Crystal; Functional; Cell volume per atom [Å^3/atom]; observed
AuCu3-type UIr3; LDA+SOC; 15.8; volume = 16.28 Å³/atom (diffraction)